First-principles data

In experiments on GeO2 (P42/mnm), the volume is 9.26 Å³/atom (diffraction). DFT-PBE gives cristobalite-type GeO₂ [P4₁2₁2] a volume of 16 Å^3/atom.